When MoCa6H12 (R-3) is calculated with r2SCAN+rVV10, the calculated minimum direct band gap is 0.93 eV.

We ran HSE06 on NiBeF6 (Pbca) and found that its calculated minimum direct band gap is 3.85 eV.

We ran HSE06 on germanium tetrachloride (GeCl4) (P2_1/c) and found that its calculated minimum direct band gap is 5.62 eV.

When Na5N3Cl4 (R-3m) is calculated with r2SCAN, the calculated minimum direct band gap is 4.93 eV.

We ran r2SCAN on GdB3O6 (C2/c) and found that its calculated minimum direct band gap is 4.60 eV.

When LaPb2F7 (I4/m) (non-spin-polarized) is calculated with r2SCAN, the calculated minimum direct band gap is 4.71 eV.

We ran r2SCAN+rVV10 on Th2N2Te (I4/mmm) and found that its calculated minimum direct band gap is 1.98 eV.

We ran r2SCAN on Re2V2Al2O15 (R32) and found that its calculated minimum direct band gap is 3.31 eV.

When Cd3PCl3 (P-3m1) is calculated with HSE06, the calculated minimum direct band gap is 3.06 eV.

When PtCaH6 (R-3m) is calculated with r2SCAN, the calculated minimum direct band gap is 3.81 eV.

When rhombohedral lead scandium niobate (R3) is calculated with HSE06, the calculated minimum direct band gap is 4.03 eV. In the lab, Pb2ScNbO6 (alloy, Pm-3m) shows a band gap of 3.2 eV (optical absorption edge).

When Li4O3H2 (I4/mmm) is calculated with HSE06, the calculated minimum direct band gap is 5.71 eV.